Task: estimate the PET-OMAD-S (machine-learned potential) result for cubic elemental tantalum (space group Im3̄m) (at 8 GPa).
Answer: volume per atom 16.9 Å³/atom
In the lab, Ta (Im-3m) at ambient pressure shows a volume of 18.06 Å³/atom (diffraction).

Task: estimate the vdW-DF-C09 result for tetragonal InAlP₂ (space group P4̄m2).
Answer: average electron effective mass 0.31 m_e

Q: What does WC give for gamma-vanadium dihydride (space group Fm3̄m) (-1.5% (001) biaxial strain)?
A: The resistivity–mean free path product in the basal plane is 7.327 10⁻¹⁶ Ω m² and the c-axis resistivity scaling figure of merit (ρ0λ) is 6.426 10⁻¹⁶ Ω m².

Q: What does DFT-PBEsol give for L12 PtCu₃ (+1.5% (111) biaxial strain)?
A: The electron-phonon resistivity at 300 K is 3.3 uOhm cm.
As measured, unstrained PtCu3 (ordered L1_2, Pm-3m) has a resistivity of 2.7 μΩ cm (298 K, phonon part only, residual resistivity subtracted).